When MoReS$_3$Te (space group P3m1, #156) (at p = 2 GPa) is calculated with PBE+D3(BJ), the mean density of states in a window of roughly ±0.2 eV centred on E$_F$ is 0.471 states/eV per atom, the spin polarization near the Fermi level is 9.92 % and the highest spin moment of any atom is 0.376 Bohr magnetons.
When Cu$_2$FeGeS$_4$ (space group I$\bar{4}$2m, #121) (+1.6% strain along the [001] axis, no transverse cell relaxation) is calculated with PBE (remark: not the ground state), the mean density of states in a window of roughly ±0.2 eV centred on E$_F$ is 0.242 states/eV per atom, the spin polarization near the Fermi level is -56.61 %, the highest spin moment of any atom is 3.018 Bohr magnetons, the strain-induced change in total energy is 1.463 meV per atom and the uniaxial stress σ (positive in tension) is 1.551 GPa. As measured, Cu2FeGeS4 (I-42m) has an ordered moment of 3.5 μB (for Fe, give or take 0.3, at 4.2 K, by neutron diffraction, on a powder).
When Ti$_2$NbMoN$_4$ (space group P3m1, #156) (+0.5% strain applied along the [1$\bar{1}$00] axis) is calculated with TPSS, the mean density of states in a window of roughly ±0.2 eV centred on E$_F$ is 0.645 states/eV per atom.
When TiPtSSe$_3$ (space group P3m1, #156) is calculated with PBE+D3(BJ) (remark: doubtful), the mean density of states in a window of roughly ±0.2 eV centred on E$_F$ is 0.309 states/eV per atom.
We ran LDA on Nb$_2$MnSi$_6$ (space group C222, #21) (+3% biaxial (001) strain at constant perpendicular cell length) and found that its mean density of states in a window of roughly ±0.2 eV centred on E$_F$ is 0.328 states/eV per atom, its spin polarization near the Fermi level is -28.43 % and its highest spin moment of any atom is 0.933 Bohr magnetons.
We ran LDA on Co (space group Fm-3m) (+1.5% uniaxial strain along [111]) and found that its mean density of states in a window of roughly ±0.2 eV centred on E$_F$ is 1.274 states/eV per atom, its mean magnitude of the group velocity on the Fermi surface is 3.441 10⁵ m/s, its spin polarization near the Fermi level is -52.06 %, its highest spin moment of any atom is 1.497 Bohr magnetons, its strain-induced change in total energy is 3.280 meV per atom and its uniaxial stress σ (positive in tension) is 6.392 GPa. As measured, Co (cubic close-packed (fcc), nanocrystalline, Fm-3m) has an ordered moment of 1.8 μB (film, 21.6 nm, for Co, 300 K, SQUID magnetometry).
When ReSTe (space group P$\bar{6}$m2, #187) is calculated with PBE+D3(BJ), the mean density of states in a window of roughly ±0.2 eV centred on E$_F$ is 0.880 states/eV per atom.
When a freestanding sheet of AgGaSSe is calculated with PBEsol+D3(BJ), the mean density of states in a window of roughly ±0.2 eV centred on E$_F$ is 0.683 states/eV per atom.
We ran MS2 on SbVSe$_4$ (space group P$\bar{6}$m2, #187) and found that its mean density of states in a window of roughly ±0.2 eV centred on E$_F$ is 0.324 states/eV per atom, its spin polarization near the Fermi level is 23.06 % and its highest spin moment of any atom is 1.169 Bohr magnetons.
When La2Co3 (space group Cmce) (+3% uniaxial strain along [100], other dimensions held) is calculated with r²SCAN, the mean density of states in a window of roughly ±0.2 eV centred on E$_F$ is 0.816 states/eV per atom, the spin polarization near the Fermi level is -19.99 % and the highest spin moment of any atom is 1.671 Bohr magnetons. As measured, unstrained La2Co3 (Cmce) has an ordered moment of 0.35 μB (powder, for Co, neutron diffraction).
When Ta$_3$Mo$_5$ (space group Pmmm, #47) (-3% (010) biaxial strain) is calculated with BLYP, the mean density of states in a window of roughly ±0.2 eV centred on E$_F$ is 0.514 states/eV per atom.
When Y$_2$Re$_4$SiGeC$_2$ (space group Amm2, #38) is calculated with PBE, the mean density of states in a window of roughly ±0.2 eV centred on E$_F$ is 0.498 states/eV per atom.
We ran PBE+D3(BJ) on LiAu$_3$ (space group I4/mmm, #139) and found that its mean density of states in a window of roughly ±0.2 eV centred on E$_F$ is 0.222 states/eV per atom and its mean magnitude of the group velocity on the Fermi surface is 11.11 10⁵ m/s.
When IrNi$_3$Ge$_2$Si$_2$ (space group Pm, #6) (at p = 3 GPa) is calculated with PBEsol, the mean density of states in a window of roughly ±0.2 eV centred on E$_F$ is 0.288 states/eV per atom.
We ran r²SCAN on tetragonal cesium superoxide (space group I4/mmm, #139) (+2% (001) biaxial strain) and found that its mean density of states in a window of roughly ±0.2 eV centred on E$_F$ is 2.319 states/eV per atom, its mean magnitude of the group velocity on the Fermi surface is 0.912 10⁵ m/s, its strain-induced change in total energy is 3.053 meV per atom and its ⟨σ$_∥$⟩ (tension positive) is 1.001 GPa.
When gallium phosphide (space group Fm$\bar{3}$m, #225) (at the lattice parameters of InP) is calculated with PBEsol+D3, the mean density of states in a window of roughly ±0.2 eV centred on E$_F$ is 0.651 states/eV per atom and the mean magnitude of the group velocity on the Fermi surface is 7.540 10⁵ m/s.
We ran TPSS on Al$_2$NP (space group R$\bar{3}$m, #166) and found that its mean density of states in a window of roughly ±0.2 eV centred on E$_F$ is 0.200 states/eV per atom and its mean magnitude of the group velocity on the Fermi surface is 8.021 10⁵ m/s.
When NiCuAl (space group F$\bar{4}$3m, #216) is calculated with PBEsol, the mean density of states in a window of roughly ±0.2 eV centred on E$_F$ is 0.539 states/eV per atom and the mean magnitude of the group velocity on the Fermi surface is 7.100 10⁵ m/s.
When SrIn$_2$Si$_2$ (space group I4/mmm, #139) is calculated with PBE+D3(BJ), the mean density of states in a window of roughly ±0.2 eV centred on E$_F$ is 0.428 states/eV per atom.
We ran PBE on titanium monosilicide (space group Cmmm, #65) and found that its mean density of states in a window of roughly ±0.2 eV centred on E$_F$ is 0.596 states/eV per atom and its mean magnitude of the group velocity on the Fermi surface is 4.297 10⁵ m/s.
We ran PBE on Ta$_6$GaPb (space group Pm$\bar{3}$, #200) and found that its mean density of states in a window of roughly ±0.2 eV centred on E$_F$ is 1.398 states/eV per atom.
When MgCu3 (space group Cmmm) (on the lattice of MgAg3) is calculated with AM05, the mean density of states in a window of roughly ±0.2 eV centred on E$_F$ is 0.346 states/eV per atom and the mean magnitude of the group velocity on the Fermi surface is 9.174 10⁵ m/s.
When HfTaNbC$_3$ (space group P3m1, #156) is calculated with TPSS, the mean density of states in a window of roughly ±0.2 eV centred on E$_F$ is 0.275 states/eV per atom.
When AuK<sub>2</sub>NbO<sub>4</sub> (space group P-6m2) is calculated with PBEsol (remark: doubtful: the k-mesh, or the interpolation on it, may be too coarse), the mean density of states in a window of roughly ±0.2 eV centred on E$_F$ is 0.151 states/eV per atom.